{"compound": "Rh3Ir", "space_group": "Pm-3m, no. 221", "system": "+1.5% uniaxial strain along [001]", "method": "optB88-vdW", "volume per atom [Å³/atom]": 14}
{"compound": "BaCa2S3", "space_group": "Immm, no. 71", "method": "r2SCAN meta-GGA", "volume per atom [Å³/atom]": 28}
{"compound": "Ca2MgY", "space_group": "P4mm", "method": "DFT (PBEsol)", "volume per atom [Å³/atom]": 33}
{"compound": "Cu2STe", "space_group": "P-4m2, no. 115", "system": "+2.4% biaxial strain in the (100) plane", "method": "DFT (PBEsol)", "volume per atom [Å³/atom]": 20}
{"compound": "rocksaline MgMoN2", "experiment": "volume 9.68 Å³/atom (298 K, diffraction)", "method": "DFT-LDA", "volume per atom [Å³/atom]": 9}
{"compound": "RuCo2Al3", "space_group": "P4/mmm, no. 123", "method": "MS-PBEl", "volume per atom [Å³/atom]": 12}
{"compound": "MgHgSn2As2P2", "space_group": "C2, no. 5", "method": "HSEsol", "volume per atom [Å³/atom]": 26}
{"compound": "BSi2Sb", "space_group": "I-42d, no. 122", "method": "r2SCAN meta-GGA", "volume per atom [Å³/atom]": 19}
{"compound": "TaNbWMo", "space_group": "I4/mmm", "system": "-0.5% biaxial strain in the (001) plane", "method": "optPBE-vdW", "volume per atom [Å³/atom]": 17}
{"compound": "CsKBe2Br6", "space_group": "Cm, no. 8", "system": "+0.75% biaxial strain in the (100) plane", "method": "SevenNet-l3i5 (machine-learned potential)", "volume per atom [Å³/atom]": 36}
{"compound": "BaFe2Sb2", "space_group": "I4/mmm", "method": "r2SCAN meta-GGA", "remark": "not the ground state; doubtful: it relaxed to a cell whose proportions differ from the given one's by over 8%", "volume per atom [Å³/atom]": 25}
{"compound": "Ga2AlN2P", "space_group": "P3m1", "method": "vdW-DF-cx", "volume per atom [Å³/atom]": 14}
{"compound": "Zr2TiCu", "space_group": "P4/mmm, no. 123", "method": "SOGGA", "volume per atom [Å³/atom]": 18}
{"compound": "Zr3Pd", "space_group": "Pm-3n, no. 223", "method": "r2SCAN meta-GGA", "volume per atom [Å³/atom]": 20}
{"compound": "In2Al5P3Bi4", "space_group": "R3m, no. 160", "method": "HSE06 hybrid DFT", "volume per atom [Å³/atom]": 28}
{"compound": "BaMgZrSe4", "space_group": "P4/nbm, no. 125", "method": "PET-OMat-S (machine-learned potential)", "volume per atom [Å³/atom]": 33}
{"compound": "Ta4NbN5", "space_group": "P-6m2, no. 187", "method": "SevenNet-l3i5 (machine-learned potential)", "volume per atom [Å³/atom]": 11}
{"compound": "LiScSn2O6", "space_group": "R3", "system": "-1.2% uniaxial strain along [0001]", "method": "DFT (PBEsol)", "volume per atom [Å³/atom]": 11}
{"compound": "K2AgSb", "space_group": "Cmcm", "system": "-2.25% uniaxial strain along [100]", "experiment": "unstrained K2AgSb (C2221): volume 33.97 Å³/atom (diffraction)", "method": "r2SCAN+SOC", "volume per atom [Å³/atom]": 34}
{"compound": "NbAs2", "space_group": "C2/m, no. 12", "experiment": "volume 18.01 Å³/atom (295 K, diffraction)", "method": "r2SCAN meta-GGA", "volume per atom [Å³/atom]": 18}
{"compound": "ScGaO3", "space_group": "Pcca, no. 54", "method": "DFT (PBEsol)", "volume per atom [Å³/atom]": 12}
{"compound": "Nb4B2SnTe", "space_group": "P-6m2, no. 187", "system": "+2.4% uniaxial strain along [11-20]", "method": "DFT (PBEsol)", "volume per atom [Å³/atom]": 16}
{"compound": "MgZnSe2", "space_group": "R3m", "system": "-1.2% biaxial strain in the (0001) plane", "method": "SevenNet-l3i5 (machine-learned potential)", "volume per atom [Å³/atom]": 25}
{"compound": "YHBrI", "space_group": "P63mc, no. 186", "system": "-2% uniaxial strain along [0001]", "method": "DFT-LDA", "volume per atom [Å³/atom]": 22}
{"compound": "ZrN", "space_group": "P63/mmc, no. 194", "experiment": "ZrN (Fm-3m): volume 11.99 Å³/atom (diffraction)", "method": "WC", "volume per atom [Å³/atom]": 12}
{"compound": "Cr4NiGaS8", "space_group": "F-43m, no. 216", "method": "r2SCAN meta-GGA", "volume per atom [Å³/atom]": 17}
{"compound": "MgGa2Se3Te", "space_group": "P1", "method": "vdW-DF2", "volume per atom [Å³/atom]": 30}
{"compound": "BiSbSeTe2", "space_group": "P2/m, no. 10", "system": "-0.75% uniaxial strain along [010]", "method": "rVV10", "volume per atom [Å³/atom]": 33}
{"compound": "LaY2Cd", "space_group": "P4/mmm, no. 123", "method": "rev-vdW-DF2", "volume per atom [Å³/atom]": 30}
{"compound": "KNa3Pt2H4", "space_group": "P-4m2, no. 115", "method": "r2SCAN meta-GGA", "volume per atom [Å³/atom]": 19}
{"compound": "RbCsMgBrCl3", "space_group": "I4mm, no. 107", "system": "+3% biaxial strain in the (001) plane", "method": "PBEsol+D3(BJ)+SOC", "volume per atom [Å³/atom]": 30}
{"compound": "rock-salt TiN", "space_group": "Fm-3m", "experiment": "volume 9.49 Å³/atom (diffraction)", "method": "DFT (PBEsol)", "volume per atom [Å³/atom]": 9}